Calculated properties

r²SCAN+D3(BJ) predicts that the (010) ordered Sn0.5Si0.5O2 surface (space group Cmmm) (thickness t = 12.9 Å) has an ionization potential of 7.59 eV. DFT (PBE) gives an atomically thin sheet of ordered Cd0.5Mg0.5Cl2 an ionization potential of 8.00 eV. revTPSS predicts that the (11-20) ordered In0.5Al0.5P0.5Sb0.5 surface (space group R3m) (thickness t = 6.4 Å) has an ionization potential of 5.13 eV. LAK gives a sheet of GeSSe (space group P3m1) (3 layers) (remark: doubtful) an ionization potential of 5.76 eV. HSE06@PBE predicts that the (110) surface of zinc-blende ZnS (space group F-43m) (15.1 Å film) has an ionization potential of 6.86 eV. Experimentally, it has an ionisation energy of 7.5 eV ((110) face, photoemission). PBE+D3(BJ) predicts that an atomically thin sheet of Cl2O2TiZn (space group Pmm2) (number of layers: 1) (remark: doubtful) has an ionization potential of 7.41 eV. DFT (PBEsol) predicts that the (11-20) ordered Cd0.5Zn0.5S surface (space group R3m) (thickness t = 6.0 Å) has an ionization potential of 5.99 eV. PW91 gives the (010) Ge2SeSnTe2 surface (space group Cm) (thickness t = 10.4 Å) an ionization potential of 4.58 eV. DFT (r2SCAN) predicts that the (100) ordered PbS0.5Se0.5 surface (space group P4/nmm) (thickness t = 6.4 Å) has an ionization potential of 4.69 eV. optB88-vdW gives the (110) ordered Mg0.5Cd0.5Te surface (space group I-42d) (thickness t = 6.9 Å) an ionization potential of 5.60 eV. PBEsol+D3 predicts that an atomically thin sheet of ordered Sb2Se1.5Te1.5 (remark: doubtful) has an ionization potential of 5.23 eV. PBE+D3(BJ) predicts that the (110) chalcopyrite silver gallium sulfide surface (space group I-42d) (thickness t = 10.2 Å) has an ionization potential of 5.95 eV. DFT (PBEsol) gives the (11-20) Ba2OS surface (space group R-3m) (thickness t = 4.1 Å) an ionization potential of 3.85 eV. DFT (PBE) predicts that the (11-20) AsGa2N surface (space group R3m) (thickness t = 3.6 Å) has an ionization potential of 5.31 eV. DFT (PBEsol) gives a (001)-oriented surface of Ge (germanium) (H-passivated thin film, t = 4.3 Å) an ionization potential of 5.38 eV. HSE03 gives the (11-20) Cd2Pb2S5Sn surface (space group R3m) (thickness t = 8.0 Å) an ionization potential of 5.11 eV. DFT (LDA) predicts that the (11-20) surface of MgZn4S5 (space group R3m) (5.7 Å film) has an ionization potential of 6.13 eV. rev-vdW-DF2 predicts that a (11-20)-oriented surface of MgSnN2 (magnesium tin nitride) (space group P3m1) (thickness t = 6.8 Å) has an ionization potential of 5.44 eV. rSCAN predicts that the (010) ordered Hf0.5Ti0.5O2 surface (space group P2_12_12) (thickness t = 5.1 Å) has an ionization potential of 7.08 eV. r²SCAN+D4 gives the (010) ordered Mg0.4Zn0.6Te surface (space group R3m) (thickness t = 4.4 Å) an ionization potential of 5.87 eV. DFT (LDA) gives the (010) ordered Na0.5Li0.5SbSe2 surface (space group Cm) (thickness t = 14.3 Å) an ionization potential of 4.99 eV. DFT (PBEsol) predicts that a (001)-oriented surface of HfO2 (hafnium oxide) (space group Pbca) (thickness t = 10.1 Å) has an ionization potential of 7.22 eV. rev-vdW-DF2 gives an atomically thin sheet of Janus PtSSe (space group P3m1) (number of layers: 4) (remark: doubtful) an ionization potential of 5.95 eV. PBE0@PBE gives the (010) surface of orthorhombic MgGeN2 (space group Pna21) (6.6 Å film) an ionization potential of 6.71 eV.